Calculated properties

* ordered WS1.5Te0.5 (Pmn21): PBE+D3(BJ) volume per atom 19.2 A^3/atom
* RuNiSi2 (P21): PET-OMat-S (machine-learned potential) volume per atom 12.3 A^3/atom
* Ge4S3Se5 (C2): PBE volume per atom 27.9 A^3/atom
* Cu (Fm-3m): PBE volume per atom 11.9 A^3/atom [observed: volume = 11.83 Å³/atom (diffraction)]
* Ba6N2BiSb (P-6m2): r2SCAN volume per atom 33.8 A^3/atom
* Al2CS (R3m): PBEsol volume per atom 15.8 A^3/atom
* Cd3HgMgSe5 (Cm): PET-OMat-S (machine-learned potential) volume per atom 29.5 A^3/atom
* PbGe (F-43m): MS2 volume per atom 31.6 A^3/atom